DFT results

When Ba₂AlBiO₆ (No. 225) is calculated with B1WC, the calculated band gap is 1.38 eV. We ran SOGGA on sphalerite zinc selenide (+3% [001] uniaxial strain, lateral dimensions fixed) and found that its calculated band gap is 1.13 eV. Experimentally, unstrained ZnSe (F-43m) has a band gap of 2.7 eV (bulk). When Ga₃Al₂N₂Sb₃ (No. 119) is calculated with PBEsol, the calculated band gap is 0.00 eV. We ran HSE06 on zinc orthotitanate (No. 74) (in the Zn₂HfO₄ lattice) and found that its calculated band gap is 3.35 eV. Experiment gives unstrained Zn2TiO4 (cubic inverse spinel, Fd-3m) an optical gap of 3.56 eV (direct Tauc plot, phase assigned within multiphase powder, diffuse reflectance Tauc plot). We ran r2SCAN+SOC on La4Mg3Ga (R-3m) (at 1 GPa) and found that its calculated band gap is 0.00 eV. We ran DSH on LiIrO2 (R-3m) and found that its calculated band gap is 4.14 eV. When PdAlSb (No. 216) (in the NiAlSb lattice) is calculated with HSE06, the calculated band gap is 0.00 eV. We ran LDA on ordered TaW₀.₅Mo₀.₅N₂ (No. 25) and found that its calculated band gap is 0.00 eV. When ScSbSe₃ (No. 11) is calculated with r2SCAN+D3(BJ), the calculated band gap is 0.80 eV. We ran HISS on CaPd2PSi (I4mm) (on the lattice of CaPd2PAs) and found that its calculated band gap is 0.00 eV. We ran DD-r2SCANH on SrTaNO₂ (No. 99) (in the BaTaNO₂ lattice) and found that its calculated band gap is 3.29 eV. As measured, unstrained SrTaNO2 (alloy, I4/mcm) has a band gap of 2.16 eV (diffuse reflectance). When Ag₇Sn (No. 225) (+1.5% equibiaxial strain in (111), other strain components zero) is calculated with HSE06, the calculated band gap is 0.00 eV.